Lu2Ru3Pt (R-3m)
functional: r²SCAN
remark: without LO-TO splitting
highest-frequency Γ mode without LO–TO splitting: 269 cm⁻¹

hexagonal ZrAgAl (P-6m2), +1.5% uniaxial strain along [0001], other dimensions held
functional: GGA-PBEsol
remark: without LO-TO splitting
highest-frequency Γ mode without LO–TO splitting: 310 cm⁻¹

hexagonal Ba2Rh (P63mc)
functional: GGA-PBEsol
remark: without LO-TO splitting
highest-frequency Γ mode without LO–TO splitting: 107 cm⁻¹

monoclinic SrCaGe2Se4 (P2/m), +2.4% biaxial strain in the (001) plane, other dimensions held
functional: r²SCAN
remark: without LO-TO splitting
highest-frequency Γ mode without LO–TO splitting: 194 cm⁻¹

monoclinic Ga4Te3Se (Pm)
functional: PET-OMat-S+D3(BJ) (machine-learned potential)
remark: without LO-TO splitting
highest-frequency Γ mode without LO–TO splitting: 281 cm⁻¹

CdHgS2 (P-4m2), at 8 GPa
functional: Stillinger-Weber (force field)
remark: without LO-TO splitting
highest-frequency Γ mode without LO–TO splitting: 412 cm⁻¹

trigonal Sn3S3Se2Te (P3m1), on the lattice of Zr3S3Se2Te
functional: rVV10
remark: without LO-TO splitting
highest-frequency Γ mode without LO–TO splitting: 315 cm⁻¹

cubic SiF4 (silicon(IV) fluoride) (I-43m), at 6 GPa
functional: r2SCAN+D3(BJ)
remark: without LO-TO splitting
highest-frequency Γ mode without LO–TO splitting: 988 cm⁻¹

cubic Mg2CuSn (F-43m), on the lattice of Li2CuSn
functional: PET-MAD-S 1.6 (machine-learned potential)
remark: without LO-TO splitting
highest-frequency Γ mode without LO–TO splitting: 354 cm⁻¹

GaSb (gallium(III) antimonide)
functional: vdW-DF3-opt2
remark: without LO-TO splitting
highest-frequency Γ mode without LO–TO splitting: 213 cm⁻¹
measured: highest zone-centre phonon 225.6 cm⁻¹ (zinc blende, Raman scattering)

tetragonal LaRuNAs (P4/nmm)
functional: HSE
remark: without LO-TO splitting
highest-frequency Γ mode without LO–TO splitting: 674 cm⁻¹

cubic Nb3Au (Pm-3n)
functional: WC
remark: without LO-TO splitting
highest-frequency Γ mode without LO–TO splitting: 248 cm⁻¹